Simulation summary

The (100) surface of ScZrAl (I4mm) (11.0 Å film) was studied in PBEsol, where its theoretical band gap E_g equals 0.0 eV.
Within HSE06, Bi(Sn) in FrSnTe3 (P-1, triclinic) (1 out of 6) is found to have a theoretical widest DOS gap near the Fermi level E_F of 1.197 eV and a theoretical ε(lowest unoccupied) − ε(highest occupied) of 0.000 eV.
Ba2NiF6 (P-3m1, trigonal) was studied in PBEsol, where its Voigt–Reuss–Hill shear modulus equals 34.55 GPa, its Young's modulus (Voigt–Reuss–Hill average) equals 90.56 GPa, its elastic stiffness constant C11 equals 127.5 GPa, its elastic stiffness constant C12 equals 54.11 GPa, its elastic stiffness constant C13 equals 58.42 GPa and its elastic stiffness constant C33 equals 119.8 GPa.
Mg2ZrO4(010) (C2/m, monoclinic) (8.3 Å thick film) was studied in r2SCAN+rVV10, where its ionisation energy equals 4.5 eV.
Ba(Sr) (site 2 of 2) in Sr3Bi2S4Te2 (R-3m, rhombohedral) (1 out of 9) was studied in TM, where its theoretical widest DOS gap near the Fermi level E_F equals 1.093 eV and its theoretical ε(lowest unoccupied) − ε(highest occupied) equals 1.093 eV.
Within LDA, N(O) (site 3 of 3) in Ru2O5 (C2/c, monoclinic) (1 out of 20) is found to have a near-Fermi-level density of states (DOS, window half-width ≈ 0.4 eV) of 0.609 states/eV per atom.
Within PET-OMat-S (machine-learned potential), Sc4Pt3Sn (Pmm2, orthorhombic) is found to have an average volume per atom of 20 Å³ per atom.
Neutral V(Te) in Au2AgAlTe4 (I-42m, tetragonal) (supercell size: 32 atoms) was studied in r²SCAN, where its near-Fermi-level density of states (DOS, window half-width ≈ 0.4 eV) equals 0.449 states/eV per atom.
CuCdAlTe3(010) (Cm, monoclinic) (8.7 Å thick film) was studied in HSE06, where its average nearest-neighbor distance equals 2.609 Å, its slab thickness between the outermost nuclei equals 7.153 Å and its min. internuclear distance equals 2.541 Å.
Within r²SCAN, neutral V(Al) (site 1 of 2) in Al2B4N5As (Cm, monoclinic) (supercell size: 24 atoms) is found to have a theoretical ε(lowest unoccupied) − ε(highest occupied) of 0.000 eV.
Within r2SCAN+rVV10, neutral V(Ni) (site 2 of 4) in ScNi8Au3 (R3m, rhombohedral) (supercell size: 36 atoms) is found to have a near-Fermi-level density of states (DOS, window half-width ≈ 0.4 eV) of 1.088 states/eV per atom.
FeRh4Si2 (R-3m, rhombohedral) was studied in PET-OMat-S (machine-learned potential), where its elastic stiffness constant C44 equals 91.23 GPa, its Poisson's ratio (Voigt–Reuss–Hill average) equals 0.322, its aggregate compressional wave velocity V_P equals 5.818 km/s, its transverse wave speed c_T in a polycrystalline solid equals 2.983 km/s and its elastic-constant Debye temperature T_D equals 413.6 K.
VNi3(100) (Pmmn, orthorhombic) (6.1 Å thick film) was studied in PET-OMat-S (machine-learned potential), where its surface energy γ equals 2.4 J m⁻².
SnSi6 (C2/m, monoclinic) was studied in r²SCAN, where its lattice constant a equals 17.26 Å, its lattice constant b equals 3.955 Å and its cell length c equals 9.705 Å.
Ca2MgO3 (Immm, orthorhombic) was studied in rigid-ion Morse (force field), where its average volume per atom equals 12 Å³ per atom.
Within r²SCAN, a neutral Se vacancy (site 2 of 5) in Pb2Cd6Se5Te3 (P1) (32-atom cell, from the pure elements) is found to have a formation energy of 2.8 eV.
Ni substituting for V in VTaO4 (I-4m2) (1 in 5) was studied in HSE06, where its substitutional energy equals 3.7 eV.
In experiments on undoped SiO2 (P42/mnm), the optical gap is 8.75 eV (single crystal, 290 K, optical absorption threshold). Within HSE06, Li substituting for Si in stishovite (SiO2) (P42/mnm) (1 in 8) is found to have a theoretical widest DOS gap near the Fermi level E_F of 5.899 eV, a theoretical ε(lowest unoccupied) − ε(highest occupied) of 0.000 eV, a net spin magnetisation per cell of 3 μ_B and a maximum site-projected spin moment of 0.362 μ_B.
Within PBEsol, Hf4CuZn(101) (P4/mcc, tetragonal) (3.9 Å thick film) is found to have a surface energy γ of 2.0 J m⁻².
ZrTaAu8 (Cmmm, orthorhombic) was studied in HSE06, where its average volume per atom equals 18 Å³ per atom.
MgNi6Ge6 (P6/mmm, hexagonal) was studied in HISS, where its near-Fermi-level density of states (DOS, window half-width ≈ 0.4 eV) equals 0.309 states/eV per atom.
Neutral V(Sr) (11-fold site) in Sr2PdGe2 (C2/m, monoclinic) (supercell size: 30 atoms, reference: pure elements) was studied in PBEsol, where its formation energy equals 3.5 eV.
CuCdHgAlS4 (I-4, tetragonal) was studied in HSE06, where its volumetric mass density equals 5.060 g cm⁻³, its average nearest-neighbor distance equals 2.345 Å, its lattice constant a equals 5.608 Å, its cell length c equals 11.10 Å, its average bond length from Hg to its 4 closest atoms equals 2.569 Å and its average bond length from Cd to its 4 closest atoms equals 2.539 Å.
Neutral Al(Ga) (next to 4 N) in Ga2Al4N5As (Cm, monoclinic) (supercell size: 24 atoms) was studied in r²SCAN, where its mean radial shift ⟨Δr⟩ of the defect's first neighbours (negative if inward) equals -0.047 Å and its displacement d_max of the most displaced host atom equals 0.054 Å.
Within r²SCAN, a neutral Zn interstitial in Cd2Zn3S2Te3 (R3m) (30-atom cell, from the pure elements) is found to have a formation energy of 1.0 eV.
Within r2SCAN+SOC, La2PdIn2 (C2/m, monoclinic) is found to have a formation energy from the elements of -0.7 eV per atom.
FePd2Ni6(010) (C2/m, monoclinic) (7.1 Å thick film) was studied in HSE06, where its net magnetic moment μ equals 1.0 Bohr magnetons per atom.
Within DD-r2SCANH, Mg2Cd2HgTe5 (C2, monoclinic) is found to have a theoretical widest DOS gap near the Fermi level E_F of 2.278 eV and a theoretical ε(lowest unoccupied) − ε(highest occupied) of 2.278 eV.
Cl(N) (next to 6 Hf) in Hf3ZrCN2 (R3m, rhombohedral) (1 out of 8) was studied in MACE-MPA-0 (machine-learned potential), where its substitutional energy equals 3.5 eV.
YNi4As2 (P4_2/mnm, tetragonal) was studied in PBEsol, where its average volume per atom equals 14 Å³ per atom.
Within vdW-DF2, N(O) in Ba2FeNbO6 (barium iron niobate) (Fm-3m, cubic) (1 out of 24) (remark: not the ground state) is found to have a net spin magnetisation per cell of 19 μ_B and a maximum site-projected spin moment of 3.937 μ_B.
Within MACE-MPA-0 (machine-learned potential), the (100) surface of LaAu2GaSn (P4/nmm) (4.5 Å film) is found to have a surface energy γ of 0.7 J m⁻².